First-principles data

At the GGA-PBEsol level, tetragonal As$_4$Ga$_5$Sb (I-4m2) shows a bulk modulus of 65 GPa.

According to mTASK, monoclinic CuS$_3$SnY (P2$_1$/m) has a hole mass (harmonic mean over directions) of 0.673 m_e.

According to r²SCAN, orthorhombic GaLu$_3$O$_6$ (Cmc2$_1$) (pressure: 12 GPa) (remark: without LO-TO splitting) has a highest zone-center phonon of 726 cm-1.

At the HSE level, monoclinic Al$_4$Po$_2$Se$_3$ (C2/m) shows a density of states within about 0.2 eV of the Fermi level of 0.240 states/eV per atom.

At the HSE level, monoclinic CdMg$_3$S$_2$Te$_2$ (Pm) (+1.5% (001) biaxial strain, out-of-plane dimension fixed) shows a calculated band gap of 1.9 eV.

At the SOGGA11-X level, Sr2HfPtO6 (C2/m) (-1.5% biaxial strain in the (001) plane) shows a calculated smallest direct gap of 5.948 eV.

According to MS-PBEl, orthorhombic CoGeNiSi (Pmn2$_1$) (remark: doubtful) has a density of states within about 0.2 eV of the Fermi level of 0.303 states/eV per atom.

According to r²SCAN, Ca2In (I4/mmm) (remark: doubtful) has a resistivity from phonons at 300 K (in the basal plane) of 32.35 μΩ cm and an electron-phonon coupling constant λ of 0.473.

According to PBEsol+DMFT, tetragonal MgNiO$_2$ (I4$_1$/amd) (biaxial ε$_∥$ = +1%, (001) plane) (remark: not the ground state) has a largest lasting moment of a d shell in the paramagnet of 1.886 μB and a largest instantaneous moment of a d shell of 1.914 μB.

At the r²SCAN level, monoclinic Ga$_3$InP$_4$ (Pm) (pressure: 1.5 GPa) shows a volume of 21 Å³/atom.

According to GGA-PBEsol, tetragonal Li$_2$MnSe$_4$Sn (I-4) (biaxial ε$_∥$ = -3%, (001) plane) has a calculated band gap of 0.9 eV. Measurements on unstrained Li2MnSe4Sn (orthorhombic) find a band gap of 2.03 eV.

At the HSE level, orthorhombic AlCuGaHf (Pmmm) (remark: without LO-TO splitting) shows a highest zone-center phonon of 321 cm-1.

At the SCAN level, CaRhSi (P4/nmm) shows a volume of 19 Å³/atom.

At the GGA-PBEsol level, monoclinic AgNaSe$_4$Y$_2$ (P2/m) (remark: without LO-TO splitting) shows a highest zone-center phonon of 217 cm-1.

According to r²SCAN, tetragonal CaFH$_2$Rb (P4/mmm) (uniaxially strained by +0.8% along [100]) has a lowest optical phonon at the zone centre (negative if imaginary) of 68.86 cm⁻¹, a mean electronic relative permittivity of 2.639 and a long-wavelength refractive index (mean over directions) of 1.624.

At the GGA-PBEsol level, tetragonal CSi$_9$ (I-4) shows a transverse speed of sound in a polycrystal of 5.371 km/s and an elastic Debye temperature of 681.2 K.

At the r2SCAN+D3(BJ) level, monoclinic Lu$_2$O$_7$Si$_2$ (P2$_1$/c) (remark: doubtful: it includes the strain energy of another functional's geometry) shows a formation energy of -3.5 eV/atom.

At the EAM (force field) level, tetragonal AlTi$_2$W (P4$_2$/mmc) shows a bulk modulus of 146 GPa.

At the r2SCAN+SOC level, LuScN2 (C2/m) shows a volume of 12 Å³/atom.

At the r²SCAN level, Fe3Ge (Pm-3m) (-1% uniaxial strain along [111]) shows a density of states within about 0.2 eV of the Fermi level of 0.393 states/eV per atom, a mean Fermi velocity of 5.273 10⁵ m/s, a spin polarisation near the Fermi level of 9.30 %, a largest spin moment on one atom of 2.738 μB, an energy relative to the unstrained cell of 1.173 meV/atom and a uniaxial stress, positive in tension of -2.858 GPa. Measurements on unstrained Fe3Ge (Pm-3m) find an ordered moment of 2.2 μB (for Fe, by magnetisation measurements).

According to r²SCAN, orthorhombic AlBN$_2$ (Pmc2$_1$) (biaxial ε$_∥$ = -2.4%, (100) plane) has a lowest optical phonon at the zone centre (negative if imaginary) of 266.9 cm⁻¹, a mean lattice thermal conductivity at 300 K of 55.32 W/(m K) and a mean lattice thermal conductivity at 300 K with a single isotope of each element of 56.12 W/(m K).

At the GGA-PBEsol level, antiperovskite AlCLa$_3$ shows a density of states within about 0.2 eV of the Fermi level of 0.796 states/eV per atom, a Drude plasma energy (mean over directions) of 3.049 eV and a resistivity times mean free path, ρλ (mean over directions) of 20.45 10⁻¹⁶ Ω m².

According to GGA-PBEsol, ThCr2Si2-type Co$_2$LaP$_2$ (I4/mmm) (pressure: 2 GPa) (remark: without LO-TO splitting) has a highest zone-center phonon of 392 cm-1. Experiment gives Co2LaP2 (I4/mmm) at ambient pressure a highest zone-centre phonon of 347.6 cm⁻¹ (single crystal, Raman).

According to r²SCAN, AuInTe2 (P1) (-0.8% biaxial strain in the (001) plane) has an energy relative to the unstrained cell of 0.743 meV/atom and a mean in-plane stress, positive in tension of -0.454 GPa.

According to PBEsol on HSE06 bands with spin–orbit coupling, wurtzite BeS (P6$_3$mc) has an electron mobility at 300 K (along c) of 732.3 cm²/(V s), a hole mobility at 300 K (mean over directions) of 148.1 cm²/(V s), a hole mobility at 300 K (in the basal plane) of 168.9 cm²/(V s) and a hole mobility at 300 K (along c) of 106.4 cm²/(V s).

At the GGA-PBEsol level, tetragonal Ga$_3$LaRh (I4mm) shows a bulk modulus of 95 GPa.

According to BLYP, tetragonal Cs$_2$Li$_2$SSe (P4mm) has a lowest optical phonon at the zone centre (negative if imaginary) of 51.38 cm⁻¹.

According to HSE, rhombohedral GaIn$_4$P$_2$Sb$_3$ (R3m) (biaxial ε$_∥$ = +2%, (0001) plane) has an energy relative to the unstrained cell of 8.138 meV/atom and a mean in-plane stress, positive in tension of 2.110 GPa.

At the HSE level, tetragonal Ba$_2$ClInO$_3$ (P4/nmm) shows a calculated smallest direct gap of 4.099 eV.

According to HISS, monoclinic Mo$_3$S$_4$SeTe (Cm) has a calculated smallest direct gap of 1.997 eV.

According to GGA-PBEsol, hexagonal HfSe (P6$_3$/mmc) has a formation energy of -1.2 eV/atom.

According to MACE-MPA-0 (machine-learned potential), orthorhombic CrHf$_2$N$_3$ (Immm) (+1.5% (001) biaxial strain, out-of-plane dimension fixed) has an energy relative to the unstrained cell of 7.217 meV/atom and a mean in-plane stress, positive in tension of 6.879 GPa.